[r²SCAN-L] orthorhombic CrCoP [Pnma]: D(E) averaged from about 0.4 eV below to about 0.4 eV above EF = 0.862 states/eV per atom, spin polarization near the Fermi level = 45.87 %, highest spin moment of any atom = 1.822 Bohr magnetons
[HSE06] hexagonal BaAuO₂(112̄0) surface [P6₃/mmc], thickness t = 6.3 Å (remark: doubtful: a missing or small moment may come from starting with too little spin, or none): calculated Eg = 0.0 eV
[SevenNet-0 (machine-learned potential)] monoclinic Ni₆MnFe₅ [Cm]: Debye characteristic temperature from elastic data = 362.1 K
[HSE06] trigonal Hf₆In₂N(0001) surface [P3̄m1], thickness t = 10.2 Å: electron work function = 4.3 eV
[HSE06] cubic ReSeTe(1 1 0) surface [F4̄3m], thickness t = 9.0 Å: calculated Eg = 0.0 eV
[PBEsol] Ba2Pd6SiP [R-3m], neutral Si-on-Pd antisite, 30-atom cell: D(E) averaged from about 0.4 eV below to about 0.4 eV above EF = 0.382 states/eV per atom
[r2SCAN] tetragonal Mg₆LaSc [P4/mmm], Zr incorporated on the Sc sublattice, sublattice concentration 1/4: lattice constant a = 5.159 angstrom, unit cell dimension c = 7.332 angstrom, average nearest-neighbor distance at the 8-coordinate dopant site = 3.075 angstrom, relative change in volume per atom = -0.609 %
[PBEsol] orthorhombic Ti₃NbAl₆Pt₆ [Pmm2]: average volume per atom = 15 Å^3/atom
[PBEsol] Sr2ScO3F [P4/nmm], (100) surface, 6.0 Å film: ionization energy = 4.0 eV
[evGW@r²SCAN] Bi2Al4O9 [Pbam], Co substituting for Al (6-fold site), 1 in 8: calculated widest DOS gap near the Fermi level EF = 4.632 eV, calculated occupied-unoccupied gap = 4.632 eV
[PBEsol] hexagonal WRh₃ [P6₃/mmc], Si incorporated on the Rh sublattice, sublattice concentration 1/18 (remark: doubtful): substitution energy E_sub = -0.1 eV
[HSE06] Au6Ag5Cu [Immm], (001) surface, 6.1 Å film: calculated Eg = 0.0 eV
[r2SCAN] Ta3Ru4Al [P4/mmm]: lattice constant a = 3.071 angstrom, unit cell dimension c = 12.88 angstrom
[PBEsol] rhombohedral Ti₂Nb₄Co₇ [R3m], Hf incorporated on the Ti sublattice (15-fold site), sublattice concentration 1/8: substitution energy E_sub = 0.1 eV
[PBEsol] orthorhombic K₂PtIBr₃ [Amm2]: average nearest-neighbor distance for iodine atoms = 2.573 angstrom
[r2SCAN] monoclinic BaCu₆SeTe₆ [P2], I incorporated on the Te sublattice (site 2 of 4), sublattice concentration 1/12: lattice constant a = 6.932 angstrom, unit cell dimension b = 6.999 angstrom, unit cell dimension c = 7.076 angstrom, average nearest-neighbor distance at the 3-coordinate dopant site = 2.979 angstrom, relative change in volume per atom = 0.657 %
[PBEsol] Hg2ZnTe3 [I-4m2], (100) surface, 6.7 Å film: E_surf = 0.2 J m⁻²
[r2SCAN] monoclinic Be₂Si₂PAs₃ [C2], Sn incorporated on the As sublattice (site 2 of 2), sublattice concentration 1/24: lattice constant a = 11.80 angstrom, unit cell dimension b = 5.290 angstrom, unit cell dimension c = 5.303 angstrom, average nearest-neighbor distance at the 4-coordinate dopant site = 2.471 angstrom, relative change in volume per atom = 0.911 %
[HSE06] clinoenstatite-type MgGeO₃, Au incorporated on the Mg sublattice (site 1 of 2), sublattice concentration 1/8 (remark: doubtful): calculated widest DOS gap near the Fermi level EF = 1.962 eV; vs experiment: undoped MgGeO3 (Pbca): optical gap = 5.68 eV (polycrystal, 295 K, diffuse reflectance)
[r²SCAN+SOC] LaYAuSi3 [Fmmm], neutral Si-on-Au antisite, 24-atom cell: D(E) averaged from about 0.4 eV below to about 0.4 eV above EF = 0.334 states/eV per atom
[HSE06] Fe2CoPdNi2, (100) film, about 11 Å thick (on the ordered crystal's own axes), with Ir for the outermost Ni: calculated Eg = 0.0 eV
[r2SCAN] YRu6P4 [P-6m2], neutral P-on-Ru antisite (11-fold site), 33-atom cell: D(E) averaged from about 0.4 eV below to about 0.4 eV above EF = 0.372 states/eV per atom
[PBEsol] tetragonal Ni₅SnGe [P4/mmm] (remark: doubtful: the average over energy may be far from the value at the Fermi level itself, and can even change the other way): D(E) averaged from about 0.4 eV below to about 0.4 eV above EF = 0.463 states/eV per atom
[revTPSS] MoPdSe4 [P21/c]: calculated Eg = 0.0 eV